Simulation summary

Task: estimate the GGA-PBEsol result for monoclinic Ti3Hf4N7 (#12).
Answer: electronic density of states near the Fermi level (within about 0.4 eV) 0.368 states/eV per atom

Q: What does GGA-PBEsol give for Pd3Co3GeSi2 (P-6) (spins alternating (0001) planes)?
A: The electronic density of states near the Fermi level (within about 0.4 eV) is 0.909 states/eV per atom and the largest local magnetic moment (spin contribution) is 0.441 μB.

Task: estimate the GGA-PBE result for HfNbRu2O8 (C2/m).
Answer: electronic density of states near the Fermi level (within about 0.4 eV) 0.578 states/eV per atom, spin polarisation in the vicinity of the Fermi level -36.50 % and largest local magnetic moment (spin contribution) 0.693 μB

Task: estimate the GGA-PBEsol result for hexagonal Nb5C6 (#193) (shear strain of +1.8% between the [11-20] and [0001] directions).
Answer: electronic density of states near the Fermi level (within about 0.4 eV) 0.342 states/eV per atom, total energy per atom referenced to zero strain 1.780 meV/atom and shear stress 2.712 GPa

Q: What does rVV10 give for trigonal TaHfVC3 (#164) (+1.6% axial strain in the [0001] direction)?
A: The electronic density of states near the Fermi level (within about 0.4 eV) is 0.359 states/eV per atom.

Q: What does PBE+D3(BJ) give for hexagonal rhenium sulfide selenide (ReSeS) (#187)?
A: The electronic density of states near the Fermi level (within about 0.4 eV) is 0.728 states/eV per atom.

Q: What does GGA-PBE give for trigonal WMoN2 (#156) (+0.5% biaxial strain parallel to (10-10))?
A: The electronic density of states near the Fermi level (within about 0.4 eV) is 0.468 states/eV per atom, the total energy per atom referenced to zero strain is 1.177 meV/atom and the mean in-plane normal stress in the tension-positive convention is 3.719 GPa.

Task: estimate the GGA-PBEsol result for monoclinic Pt4S3Se3Te2 (#6).
Answer: electronic density of states near the Fermi level (within about 0.4 eV) 0.422 states/eV per atom

Q: What does SCAN give for hexagonal Sn3As4 (#176)?
A: The electronic density of states near the Fermi level (within about 0.4 eV) is 0.241 states/eV per atom.

Experimentally, Cu4O3 (I41/amd) has an ordered moment of 0.46 μB (for Cu, on Cu²⁺, the only magnetic site, by neutron diffraction, on a natural single crystal).
Task: estimate the GGA-PBE result for paramelaconite (Cu4O3).
Answer: electronic density of states near the Fermi level (within about 0.4 eV) 0.447 states/eV per atom, spin polarisation in the vicinity of the Fermi level 3.93 % and largest local magnetic moment (spin contribution) 0.286 μB

Task: estimate the GGA-PBE result for monoclinic ZrHf5N6 (#12).
Answer: electronic density of states near the Fermi level (within about 0.4 eV) 0.294 states/eV per atom

Q: What does WC give for SnSi5C3Ge3 (P3m1) (remark: doubtful)?
A: The electronic density of states near the Fermi level (within about 0.4 eV) is 0.276 states/eV per atom.

Q: What does RPBE give for trigonal GaIn5N5Sb (#156)?
A: The electronic density of states near the Fermi level (within about 0.4 eV) is 0.153 states/eV per atom.

Task: estimate the GGA-PBEsol result for monoclinic NbTa3N4 (#8).
Answer: electronic density of states near the Fermi level (within about 0.4 eV) 0.174 states/eV per atom

Q: What does r²SCAN give for CaMgCo2Al8 (Cmmm) (-1% biaxial strain in the (001) plane)?
A: The electronic density of states near the Fermi level (within about 0.4 eV) is 0.263 states/eV per atom.

Q: What does GGA-PBEsol give for monoclinic WTa3C4 (#10)?
A: The electronic density of states near the Fermi level (within about 0.4 eV) is 0.328 states/eV per atom.

Task: estimate the r²SCAN result for rhombohedral Sn3Ge3As8 (#166) (at 0.5 gigapascals).
Answer: electronic density of states near the Fermi level (within about 0.4 eV) 0.505 states/eV per atom

Task: estimate the r²SCAN result for orthorhombic chromium tetraboride (CrB4) (#58).
Answer: electronic density of states near the Fermi level (within about 0.4 eV) 0.108 states/eV per atom

Task: estimate the r2SCAN+D3(BJ) result for tetragonal CuSn5O6 (#99) (at 4 gigapascals).
Answer: electronic density of states near the Fermi level (within about 0.4 eV) 0.134 states/eV per atom

Task: estimate the r²SCAN result for monoclinic NiNb2Ti5Si8 (#6) (-1% biaxial strain parallel to (001)).
Answer: electronic density of states near the Fermi level (within about 0.4 eV) 0.441 states/eV per atom, total energy per atom referenced to zero strain 2.520 meV/atom and mean in-plane normal stress in the tension-positive convention -2.592 GPa

Q: What does r2SCAN+rVV10 give for cubic TaZr3Ba4O12 (#229)?
A: The electronic density of states near the Fermi level (within about 0.4 eV) is 0.149 states/eV per atom.

Q: What does rVV10 give for trigonal Al2Ta3Ti3C4 (#156)?
A: The electronic density of states near the Fermi level (within about 0.4 eV) is 0.354 states/eV per atom.

When unstrained HgCr2S4 (Fd-3m) is measured, the ordered moment is 2.71 μB (for Cr, 4.2 K).
Task: estimate the GGA-PBE result for HgCr2S4 (Fd-3m) (+1% uniaxial strain along [001]).
Answer: electronic density of states near the Fermi level (within about 0.4 eV) 0.049 states/eV per atom, spin polarisation in the vicinity of the Fermi level 39.55 % and largest local magnetic moment (spin contribution) 3.028 μB

Q: What does GGA-PBEsol give for orthorhombic NbV2TiO8 (#71) (shear strain of +1.5% between the [100] and [001] directions)?
A: The electronic density of states near the Fermi level (within about 0.4 eV) is 0.468 states/eV per atom, the spin polarisation in the vicinity of the Fermi level is 85.83 %, the largest local magnetic moment (spin contribution) is 1.028 μB, the total energy per atom referenced to zero strain is 0.768 meV/atom and the shear stress is 1.583 GPa.

Task: estimate the optB88-vdW result for Sn5CdO6 (Pmm2) (on the lattice of Sn5ZnO6).
Answer: electronic density of states near the Fermi level (within about 0.4 eV) 0.124 states/eV per atom

Q: What does LDA (VWN) give for orthorhombic PtRu11 (#25) (+1.5% axial strain in the [100] direction)?
A: The electronic density of states near the Fermi level (within about 0.4 eV) is 0.879 states/eV per atom.

Q: What does AM05 give for trigonal CoIrRu (#156) ([11-20] axis strained by +2%, remaining dimensions unchanged)?
A: The electronic density of states near the Fermi level (within about 0.4 eV) is 1.239 states/eV per atom and the largest local magnetic moment (spin contribution) is 1.378 μB.

Task: estimate the r²SCAN result for orthorhombic PbCs2Te3 (#63).
Answer: electronic density of states near the Fermi level (within about 0.4 eV) 0.224 states/eV per atom

In experiments on FePd (CuAuI type, P4/mmm), the ordered moment is 2.85 μB (for Fe).
Q: What does GGA-PBE give for rhombohedral iron palladium (FePd) (#166) (alternating spin-up and spin-down (10-11) planes)?
A: The electronic density of states near the Fermi level (within about 0.4 eV) is 1.134 states/eV per atom and the largest local magnetic moment (spin contribution) is 2.794 μB.

Q: What does GGA-PBE give for Pt7NiGe2Si6 (Pm) (+1.6% uniaxial strain along [100])?
A: The electronic density of states near the Fermi level (within about 0.4 eV) is 0.267 states/eV per atom.

Q: What does GGA-PBE give for monoclinic Al5Co4NbTi2 (#6) (-0.75% biaxial strain parallel to (100))?
A: The electronic density of states near the Fermi level (within about 0.4 eV) is 0.781 states/eV per atom.

Task: estimate the r²SCAN result for FeRu (Pm-3m) (+2% biaxial strain in the (001) plane).
Answer: electronic density of states near the Fermi level (within about 0.4 eV) 0.921 states/eV per atom and largest local magnetic moment (spin contribution) 2.917 μB